HSE06+D3(BJ) predicts that C18H10Cl2O2S2 in P-1 (-3.6% uniaxial strain along [100], other dimensions held) has a calculated smallest direct gap of 1.990 eV. Measurements on unstrained C18H10Cl2O2S2 (P-1) find an optical gap of 2.08 eV (295 K, optical spectroscopy). rev-vdW-DF2 predicts that LuHBrI in P-3m1, trigonal has a bulk modulus of 29 GPa. SevenNet-0+D3(BJ) (machine-learned potential) gives MgHg4S5 in P3m1, trigonal (P3m1 order with 20% unlike pairs) (remark: without LO-TO splitting) a highest zone-center phonon of 334 cm⁻¹. SOGGA predicts that Ta4VPd in Amm2 (+3% uniaxial strain along [100]) has a density of states within about 0.2 eV of the Fermi level of 0.959 states/eV per atom, an energy relative to the unstrained cell of 6.677 meV/atom and a uniaxial stress, positive in tension of 4.300 GPa.